Simulation summary

| Crystal | Symmetry | Theory | Result | experimental value |
|---|---|---|---|---|
| Rh2IrTe6 | C2/m | r2SCAN | electrons per atom (filled shells, Rh 4d) 8.3; band centre from the Fermi level (filled shells, Rh 4d) -3.04 eV; electrons per atom (filled shells, Ir 5d) 8.0; band centre from the Fermi level (filled shells, Ir 5d) -3.59 eV; electrons per atom (filled shells, Te 5s) 1.8; band centre from the Fermi level (filled shells, Te 5s) -12.15 eV | - |
| Ra2NiCoS4 | P4mm | r2SCAN | sizes of spin moments (with spin-orbit coupling, Ni) 1.26 μB; sizes of spin moments (with spin-orbit coupling, Co) 2.25 μB; net spin moment (with spin-orbit coupling) 0.05 μB per formula unit | - |
| SnGe2O4 | P42/mbc | r2SCAN | electron density of states mass 0.43 m_e; effective density of conduction states at 300 K 7e+18 per cm³; distance to the next conduction band 0.86 eV; hole mass 1.4 m_e; hole density of states mass 3.2 m_e; effective density of valence states at 300 K 1.5e+20 per cm³ | - |
| La8O5N3 | R-3m | r2SCAN | elastic constant (C11) 222 GPa; elastic constant (C12) 84.0 GPa; elastic constant (C13) 93.6 GPa; elastic constant (C33) 205 GPa; elastic constant (C44) 76.7 GPa; elastic constant (C14) -12.7 GPa | - |
| V2CoPt2 | C2/m | r2SCAN | states at the Fermi level per eV per atom of its element (V 3d) 1.01; states at the Fermi level per eV per atom of its element (Co 3d) 0.52; states at the Fermi level per eV per atom of its element (Pt 5d) 0.25 | - |
| KTl2Rh3F12 | R-3m | r2SCAN shifted to the HSE06 gap | refractive index at long wavelengths 1.81; electronic permittivity 3.28; refractive index at 589 nm 1.87; birefringence at long wavelengths 0.012; birefringence at 589 nm 0.040; Abbe number 16 | - |
| KHgP3O9 | P212121 | r2SCAN | volume 14.0 Å³ per atom | volume 13.96 Å³/atom (diffraction) |
| Na2BaCeSe4 | P2/m | r2SCAN+rVV10 | nearest neighbours (Ce–Se) 2.81 Å; nearest neighbours (Na–Se) 2.97 Å; nearest neighbours (Ba–Se) 3.17 Å | - |